Calculated properties

GGA-PBE gives B4Fe3Os in No. 6 ((001) in-plane biaxial strain of -1%) an a-axis lattice constant of 4.060 Å, a cell parameter along the b axis of 2.927 Å, a unit-cell edge length c of 5.738 Å, a mass per unit volume of 9.767 g/cm³, an average nearest-neighbour interatomic distance of 1.967 Å and a shortest bond length from Os to its first coordination sphere of 2.169 Å. GGA-PBEsol gives In2O3 in No. 60 (-3.6% uniaxial strain parallel to [001]) a cell volume per atom of 12.2 A^3/atom. Experimentally, unstrained In2O3 (R-3c) has a volume of 12.61 Å³/atom (diffraction). GGA-PBEsol predicts that HfTiO4 in I-4m2 (-1.6% biaxial strain in the (001) plane) has an a-axis lattice constant of 3.823 Å, a unit-cell edge length c of 10.27 Å, a mass per unit volume of 6.427 g/cm³, an average nearest-neighbour interatomic distance of 1.970 Å, a shortest bond length from Hf to its first coordination sphere of 2.000 Å and a largest Hf–ligand distance in the first coordination shell of 2.162 Å. Experiment gives unstrained HfTiO4 (Pbcn) a density of 7.21 g/cm³. B3LYP gives PbFCl-type ClFSr a calculated bandgap energy of 7.71 eV. GGA-PBEsol gives AgPd2AuIn2 in P3m1 an a-axis lattice constant of 4.566 Å, a unit-cell edge length c of 5.670 Å, a mass per unit volume of 12.12 g/cm³, an average nearest-neighbour interatomic distance of 2.769 Å and a shortest bond length from Ag to its first coordination sphere of 2.752 Å. r²SCAN predicts that La2ScTiO6 in Fm-3m has an E_f of -3.60 eV atom⁻¹. GFN1-xTB (tight binding) gives Ge3Si in P-4m2 (-0.75% uniaxial strain along [100]) a cell volume per atom of 23.6 A^3/atom. LDA predicts that ordered Mg0.5Zn0.5O in No. 156 ((11-20) in-plane biaxial strain of +3%) has a lowest ω_opt(Γ) (< 0 if imaginary) of 117.7 cm^-1. LDA predicts that Ba2Cu3O4Cl2 in I4/mmm has an a-axis lattice constant of 5.410 Å, a mass per unit volume of 5.005 g/cm³, an average nearest-neighbour interatomic distance of 2.256 Å, a shortest bond length from O to its first coordination sphere of 1.868 Å and a largest O–ligand distance in the first coordination shell of 1.913 Å. As measured, it has a = 5.519, c = 13.834 Å (single crystal, single-crystal X-ray diffraction). GGA-PBE predicts that MoSi4Zr3 in No. 6 has a mass per unit volume of 5.949 g/cm³, an average nearest-neighbour interatomic distance of 2.567 Å, an a-axis lattice constant of 5.220 Å, a cell parameter along the b axis of 3.786 Å, a unit-cell edge length c of 6.808 Å and a conventional unit-cell parameter β of 91.27 °. WC predicts that AuBr2Na in No. 166 (P = 1 GPa) has a conduction-band effective mass of 0.23 m_e. GGA-PBE gives CsCl-type CeMg an average v_F of 0.908 10⁵ m/s, an elastic modulus C12 of 30.49 GPa, an elastic modulus C44 of 39.84 GPa, a highest spin magnetic moment among all atomic sites of 0.738 Bohr magnetons, a shear modulus (VRH average) of 21.36 GPa and an E_VRH of 52.70 GPa. Measurements on it find an ordered moment of 1.85 μB (CsCl type, for Ce, 4.2 K). MACE-MPA-0 (machine-learned potential) gives Si2Ti3V2W in No. 6 (remark: doubtful) an E_f of -0.20 eV atom⁻¹. GW (G0W0 from PBE) predicts that ordered Ge0.25Si0.75 in No. 115 ((100) in-plane biaxial strain of +2%) has a calculated E_g^dir of 0.934 eV. GGA-PBE predicts that CdSe in No. 225 (remark: doubtful) has a N(E) within ~0.2 eV of E_F of 0.183 states/eV per atom. PW91 gives ordered Zr0.5Ti0.5N in No. 123 ((001) in-plane biaxial strain of +1.2%) a N(E) within ~0.2 eV of E_F of 0.437 states/eV per atom and an average v_F of 7.035 10⁵ m/s. GGA-PBEsol gives Li2O4PbSi in No. 152 a conduction-band effective mass of 0.93 m_e. rev-vdW-DF2 gives Hf3S3Te2Se in P31m (remark: doubtful) a N(E) within ~0.2 eV of E_F of 0.089 states/eV per atom. RPBE predicts that Cs4AgInH8 in Cmmm (remark: doubtful: it includes the strain energy of another functional's geometry) has an E_f of 0.10 eV atom⁻¹. SevenNet-l3i5 (machine-learned potential) gives AuC2N2Na in No. 148 ((0001) in-plane biaxial strain of +1%, no out-of-plane cell relaxation) an energy difference ΔE with respect to the unstrained lattice of 0.395 meV/atom and an average in-plane stress (tensile positive) of 0.338 GPa. SevenNet-0 (machine-learned potential) gives C6HfTa5 in No. 12 a cell volume per atom of 11.4 A^3/atom. GGA-PBE predicts that PdNi2 in Immm (+0.75% uniaxial strain along [001]) (remark: doubtful) has an average lateral strain of -0.286 %. GGA-PBEsol gives Ba3HfTi2O9 in Cmmm (remark: doubtful) a harmonic average of the effective mass of holes over crystal directions of 1.343 m_e. GGA-PBEsol gives a two-dimensional crystal of SeTeW (remark: without LO-TO splitting) a maximum zone-center phonon frequency (no LO-TO splitting) of 284 cm^-1. PET-OMat-S (machine-learned potential) gives C6HfMo3Ta2 in No. 6 (remark: without LO-TO splitting) a maximum zone-center phonon frequency (no LO-TO splitting) of 673 cm^-1. GGA-PBE gives ordered MnP0.5As0.5 in No. 26 ((001) in-plane biaxial strain of +0.75%) a largest As–ligand distance in the first coordination shell of 2.462 Å and a (001) out-of-plane strain of -0.470 %. PET-OMAD-S (machine-learned potential) predicts that GaSi in No. 221 has a ΔE relative to I-4m2 of 123.0 meV/atom. GGA-PBE gives Hg2Na3 in No. 127 a cell volume per atom of 29.4 A^3/atom. Measurements on Hg2Na3 (P42/mnm) find a volume of 28.31 Å³/atom (diffraction). vdW-DF gives MoReTe4 in P-6m2 a N(E) within ~0.2 eV of E_F of 0.635 states/eV per atom. GGA-PBEsol predicts that AlB3N4 in No. 6 has an a-axis lattice constant of 4.442 Å, a cell parameter along the b axis of 2.626 Å, a unit-cell edge length c of 5.193 Å, a mass per unit volume of 3.186 g/cm³, an average nearest-neighbour interatomic distance of 1.542 Å and a conventional unit-cell parameter β of 96.59 °. LDA predicts that ordered YGa0.5Al0.5N2 in No. 10 has a calculated bandgap energy of 0.99 eV. LAK gives rutile-type O2Ru (remark: doubtful: it includes the strain energy of another functional's geometry) a ΔE relative to Pa-3 of -91.04 meV/atom.